Simulation summary

Crystal; Space group; Case; experiment; Functional; Remark; Volume [Å³ per atom]
InSn; P4/mmm; ε_[100] = +2%, uniaxial; -; r²SCAN; doubtful: the k-mesh, or the interpolation on it, may be too coarse; 27.2
NiWO4; P2/c; under biaxial strain of -1.5% in the (100) plane; unstrained NiWO4 (P2/c): volume 10.65 Å³/atom (diffraction); r²SCAN; not the ground state; 10.4
B2 FeSi; -; pressurized to 3 GPa; -; AM05; -; 10.0
Zr2N2Se; P6_3/mmc; under biaxial strain of -0.5% in the (0001) plane; -; HISS; -; 15.0
AgGa3As2Se2; P-4m2; -; -; MS0; -; 23.9
Ta2CuAl; I4/mmm; -; -; PBEsol; -; 15.4
ZrV2O4; Imma; -; -; r²SCAN; -; 10.5
NbPt2S3Se3; P3m1; -; -; HSE06+D3(BJ); -; 18.8